DFT results

ordered HgCl0.5I0.5 in I4mm, under uniaxial strain of +1% in the [110] direction; DFT-LDA (remark: without LO-TO splitting); maximum zone-center phonon frequency (no LO-TO splitting) 243 cm-1
ordered MgS0.5Se0.5 in P63mc; SevenNet-l3i5 (machine-learned potential) (remark: without LO-TO splitting); maximum zone-center phonon frequency (no LO-TO splitting) 368 cm-1
rock salt InN in Fm-3m; MACE-MPA-0 (machine-learned potential) (remark: without LO-TO splitting); maximum zone-center phonon frequency (no LO-TO splitting) 212 cm-1 [experiment: InN (F-43m): highest zone-centre phonon 457 cm⁻¹ (film, Raman scattering)]
NbO6RuSr2 in I4/m; MACE-MPA-0 (machine-learned potential) (remark: without LO-TO splitting); maximum zone-center phonon frequency (no LO-TO splitting) 683 cm-1
WPI in P-6m2; DFT-LDA (remark: without LO-TO splitting); maximum zone-center phonon frequency (no LO-TO splitting) 344 cm-1
CN2SiTi2 in P3m1; PET-OMat-S (machine-learned potential) (remark: without LO-TO splitting); maximum zone-center phonon frequency (no LO-TO splitting) 748 cm-1
SiTi in Fm-3m, (001)-plane biaxial strain: -0.5%; DFT-LDA (remark: without LO-TO splitting); maximum zone-center phonon frequency (no LO-TO splitting) 428 cm-1
N2ScY in P4/mmm; PET-MAD-S 1.6 (machine-learned potential) (remark: without LO-TO splitting); maximum zone-center phonon frequency (no LO-TO splitting) 514 cm-1
N2SiZn in R3m, (0001)-plane biaxial strain: +1.2%; DFT-LDA (remark: without LO-TO splitting); maximum zone-center phonon frequency (no LO-TO splitting) 1004 cm-1
RhIrO4 in Cmmm, at 16 GPa; GGA-PBE (remark: without LO-TO splitting); maximum zone-center phonon frequency (no LO-TO splitting) 802 cm-1
WNiCuAl in P4mm; EAM (force field) (remark: doubtful: it relaxed to a cell whose proportions differ from the given one's by over 8%; without LO-TO splitting); maximum zone-center phonon frequency (no LO-TO splitting) 276 cm-1
Li3AgO3 in P42/mnm; SevenNet-0 (machine-learned potential) (remark: without LO-TO splitting); maximum zone-center phonon frequency (no LO-TO splitting) 548 cm-1
Hg2SeTe in R3m; PBEsol+D3(BJ) (remark: without LO-TO splitting); maximum zone-center phonon frequency (no LO-TO splitting) 171 cm-1
NbS2, sheet; GGA-PBEsol (remark: without LO-TO splitting); maximum zone-center phonon frequency (no LO-TO splitting) 404 cm-1
tetragonal BaTiO3 in P4mm; RPBE+U (remark: without LO-TO splitting); maximum zone-center phonon frequency (no LO-TO splitting) 586 cm-1 [experiment: highest zone-centre phonon 519 cm⁻¹ (polycrystal, Raman)]
MgPt2 in Fd-3m; GGA-PBE (remark: without LO-TO splitting); maximum zone-center phonon frequency (no LO-TO splitting) 255 cm-1